Calculated properties

YSc₃In₂N₆ (Amm2, #38), -3.6% biaxial strain in (001), no Poisson relaxation by r2SCAN (remark: doubtful) -> mean electron mass 0.38 m_e
B₆P₅As (Cm, #8), +3.38% shear deformation between [001] and [010] by GFN1-xTB (tight binding) -> mean electron mass 0.49 m_e
Cd₃SSe₂ (P3m1, #156) by TM -> mean electron mass 0.10 m_e
monoclinic AlNbO₄ (C2/m, #12), +3% shear deformation between [100] and [010] by HSE06 (remark: doubtful) -> mean electron mass 1.28 m_e
Ag₂MgC₂O₆ (R3̄, #148), with the lattice vectors of Na₂MgC₂O₆ by r2SCAN -> mean electron mass 0.57 m_e
RuN₃O₃Br (P6₃mc, #186) by rVV10 (remark: doubtful) -> mean electron mass 7.13 m_e
alpha-Ga₂O₃ (R3̄c, #167), (101̄0) plane strained biaxially by -2.4% by PBEsol -> mean electron mass 0.24 m_e; vs measured: Ga2O3 (alpha (corundum, rhombohedral), R-3c): electron mass 0.297 m_e (film, in the basal plane, infrared ellipsometry)
AgInSe₂ (P4₂/m, #84) by vdW-DF2 -> mean electron mass 0.39 m_e
ordered Ga₀.₅Al₀.₅P (Cm, #8) by r2SCAN (remark: doubtful) -> mean electron mass 0.32 m_e
C₂₀H₂₀S₂ (P1̄, #2) by rVV10 (remark: doubtful) -> mean electron mass 2.48 m_e
CaPbTe₂ (P4/mmm, #123), with the lattice vectors of CaSnTe₂ by PBEsol -> mean electron mass 0.12 m_e
CuGaSeS (P4̄, #81) by PBEsol -> mean electron mass 0.08 m_e
FrKLuAgCl6 (F-43m) by r2SCAN -> mean electron mass 0.36 m_e
SrGeH₆ (R3̄m, #166) by SCAN -> mean electron mass 0.29 m_e
CTe₂ (Pbcn, #60) by HSEsol (remark: doubtful) -> mean electron mass 0.72 m_e
Pb₂TiSnO₆ (Pmm2, #25) by PBEsol -> mean electron mass 0.59 m_e
ordered Cd₀.₅Mg₀.₅Se₀.₅Te₀.₅ (Pmn2₁, #31), with the lattice vectors of HgMgSeTe by LDA -> mean electron mass 0.11 m_e
C₁₂H₈AgN₅O₃ (C2, #5) by SOGGA11 (remark: doubtful) -> mean electron mass 3.61 m_e
ZnMn2TiO6 (R3), -1.5% biaxial strain in the (0001) plane by PBEsol -> mean electron mass 1.29 m_e
BiTlF₆ (Fm3̄m, #225), +2.4% strain applied along the [001] axis by HLE17 -> mean electron mass 0.51 m_e
InNbO4 (P2/c), +0.5% uniaxial strain along [010] by r2SCAN (remark: doubtful) -> mean electron mass 1.16 m_e
PbSnS₂ (Amm2, #38) by r²SCAN+rVV10 -> mean electron mass 0.22 m_e
LiSb₃O₄Br₂ (Amm2, #38), (100) plane strained biaxially by -1% by HSE06 -> mean electron mass 0.55 m_e
LiNbRhTl (F4̄3m, #216) by r2SCAN -> mean electron mass 0.35 m_e
C₂₆H₁₈Se₂ (P1̄, #2), at 0.5 gigapascals by TASK (remark: doubtful) -> mean electron mass 6.79 m_e
Mg₅ZnSSe₅ (R3, #146) by LDA -> mean electron mass 0.18 m_e
ordered Hg₀.₄Cd₀.₆S₀.₈Se₀.₂ (I4̄m2, #119) by PBEsol (remark: doubtful: the gap is so narrow that the bands may be inverted) -> mean electron mass 0.03 m_e
Cs₂PbF₂Cl₄ (I4/mmm, #139) by PBEsol -> mean electron mass 0.66 m_e
MgCdZn₄O₆ (P3, #143) by PBEsol -> mean electron mass 0.16 m_e
Sr₄Hf₃O₁₀ (I4/mmm, #139) by PBEsol -> mean electron mass 0.48 m_e
AuRhO2 (R-3m) by TASK -> mean electron mass 0.54 m_e
K₂SnF₆ (Fm3̄m, #225), with the lattice vectors of Tl₂SnF₆ by r2SCAN -> mean electron mass 0.71 m_e